Formula	Symmetry	Case	expt.	Theory	Remark	Result
β-Sn	I41/amd	(100) surface, 8.9 Å film	Sn (I41/amd): mean surface energy = 0.685 J/m² (in Sn vapour, wire stretching)	DFT-LDA	doubtful: it includes the strain energy of another functional's geometry	surface energy 0.56 J/m²
rhombohedral Si2CGe	R3m	(11-20) surface plane, 5.1 Å film	-	PBE+D3(BJ)	doubtful: it includes the strain energy of another functional's geometry	surface energy 0.99 J/m²
tetragonal silver indium selenide	-	lead atom occupying an indium lattice site (Pb_In), 1 in 8	-	revPBE	doubtful: the moment doesn't fit the electron count, so bands are partly filled on this k-mesh	net spin moment of the cell 0.501 μB; largest spin moment on one atom 0.057 μB
γ-lithium aluminate	-	(0 0 1) surface plane, 6.3 Å film	-	DFT (PBEsol)	-	ionization potential 6.37 eV
orthorhombic Ga2PSb	Pmn2_1	(1 0 0) surface plane, 8.3 Å film	-	hybrid DFT (HSE06)	-	computed smallest direct gap 2.215 eV
monoclinic Pb4SSe2Te	Cm	2D sheet, 1 layer	-	WC	doubtful	electron affinity 3.40 eV
monoclinic GaAl5As5P	Cm	-	-	PET-OMat-S (machine-learned potential)	-	volume 18.5 Å³ per atom
half-Heusler ZrCoBi	-	neutral bismuth antisite on the cobalt site (Bi_Co), 24-atom cell	-	DFT (PBE)	doubtful	net spin moment of the cell 0.008 μB
tetragonal HfSiO4 (hafnium silicate)	I4_1/amd	-	volume = 10.73 Å³/atom (diffraction)	DFT-LDA	-	volume 10.5 Å³ per atom
rhombohedral ZrTaC2	R-3m	(11-20) surface plane, 9.6 Å film	-	PET-OMat-S (machine-learned potential)	-	surface energy 3.05 J/m²
monoclinic LaYGeO5	Pc	arsenic atom occupying an oxygen lattice site (As_O) (site 4 of 10), 1 in 20	-	SevenNet-0 (machine-learned potential)	-	substitution energy 5.09 eV
orthorhombic germanium selenide	-	neutral vacancy on the selenium sublattice (V_Se), 32-atom cell, Se-rich	-	MACE-MPA-0 (machine-learned potential)	doubtful: it includes the strain energy of another functional's geometry	defect formation energy 2.03 eV
gamma-silicon nitride	-	aluminum atom occupying a silicon lattice site (Al_Si) (6-fold site), 1 in 12	-	DFT (PBE)	-	lattice constant a 7.839 Å; mean distance from the doped site to its 6 nearest neighbours 1.969 Å; change in volume per atom 1.109 %
trigonal B3As2Sb	P3m1	(11-20) surface plane, 5.2 Å film	-	WC	doubtful: it includes the strain energy of another functional's geometry	surface energy 1.48 J/m²
rhombohedral GeBi2Se2Te2	R3m	-	-	rev-vdW-DF2	-	volume 29.6 Å³ per atom
monoclinic Sc4YN5	C2/m	(1 0 0) surface plane, 9.4 Å film	-	DFT (r2SCAN)	-	surface energy 3.10 J/m²
orthorhombic Sr3ZrHf2O9	Cmmm	-	-	PW91	-	volume 14.4 Å³ per atom
bcc potassium	-	(1 1 0) surface plane, 3.7 Å film	-	DFT (PBEsol)	-	density of states within about 0.2 eV of the Fermi level 0.746 states/eV per atom
tetragonal GeSiO4	P-42_1m	gallium atom occupying a germanium lattice site (Ga_Ge), 1 in 4	-	revTPSS	doubtful: it includes the strain energy of another functional's geometry	substitution energy 1.08 eV
tetragonal Na2Zn2SiSe	P4mm	-	-	DFT (PBEsol)	doubtful: the gap is so narrow that the bands may be inverted	mean electron mass 0.12 electron masses
BiSc3Se2Te2S2	-	sheet	-	DFT (PBE)	-	mean distance to the nearest neighbour 2.668 Å; height between the outermost atoms 6.895 Å; lattice constant a 3.979 Å; lattice constant b 6.927 Å; mean distance from Te to its 3 nearest neighbours 2.880 Å; mean distance from S to its 3 nearest neighbours 2.573 Å
trigonal SnSSe	P3m1	2D sheet, 1 layer	-	LAK	-	hole mass (harmonic mean over directions) 0.402 m_e
Cu3Ti-type Cu3Sn	-	-	-	PW91	-	density of states within about 0.4 eV of the Fermi level 0.256 states/eV per atom
B6As	R-3m	(0001) surface, 7.9 Å film	-	DFT (PBEsol)	-	ionization potential 5.58 eV
wurtzite H4NF	-	neutral vacancy on the hydrogen sublattice (V_H) (site 2 of 2), 36-atom cell, from the pure elements	-	DFT (PBE)	doubtful: the cell isn't fully relaxed	defect formation energy 3.27 eV
hexagonal Ba3GaN3	P6_3/m	(0001) surface plane, 5.7 Å film	-	DFT (PBEsol)	-	surface energy 0.37 J/m²
orthorhombic PtCuAsS2	Cmc2_1	antimony atom occupying a platinum lattice site (Sb_Pt), 1 in 6	-	DFT (PBEsol)	-	lattice constant a 3.791 Å; lattice constant b 15.78 Å; lattice constant c 5.928 Å; mean distance from the doped site to its 6 nearest neighbours 2.645 Å; change in volume per atom 3.441 %
cubic strontium fluoride	-	(1 1 1) surface plane, 6.6 Å film	surface energy = 0.43 J/m² (single crystal, (111) face, cleavage)	DFT (PBEsol)	-	surface energy 0.38 J/m²
fcc gold	-	(3 1 1) surface plane, 11.1 Å film	Au (fcc, Fm-3m): work function = 5.33 eV	DFT (PBEsol)	-	work function 5.16 eV
NbWS2Se2	P-6m2	neutral W-on-Nb antisite, 24-atom cell	-	DFT-LDA	doubtful	density of states within about 0.4 eV of the Fermi level 0.327 states/eV per atom
3R-molybdenum ditelluride	R3m	2D sheet, 2 layers	MoTe2 (P63/mmc): ionisation energy = 4.9 eV ((0001) face, photoemission)	HSE06@PBE	doubtful	ionization potential 4.88 eV
orthorhombic NbMnP	Pnma	-	a = 6.182, b = 3.557, c = 7.219 Å (single crystal, 293 K, single-crystal X-ray diffraction, on the paper's own axes)	DFT (PBEsol)	-	lattice constant a 6.090 Å; lattice constant b 3.577 Å; lattice constant c 7.041 Å; density 7.745 g/cm³; mean distance to the nearest neighbour 2.371 Å; shortest distance between two atoms 2.269 Å